Simulation summary

We ran r2SCAN on Rh4PtSi2 (space group R-3m) and found that its volume is 14.3 Å³ per atom. We ran rMS-RPBEl on cubic BaNbO3 (+2% biaxial strain in the (110) plane) and found that its volume is 14.3 Å³ per atom. As measured, unstrained BaNbO3 (Pm-3m) has a volume of 13.18 Å³/atom (diffraction). When SrCu2O2 (space group I41/amd) is calculated with rigid-ion Morse (force field) (remark: doubtful: it relaxed to a cell whose proportions differ from the given one's by over 8%), the volume is 13.7 Å³ per atom. We ran PBEsol on orthorhombic CuAlTe2 (copper aluminum ditelluride) (space group Ama2) and found that its volume is 27.0 Å³ per atom.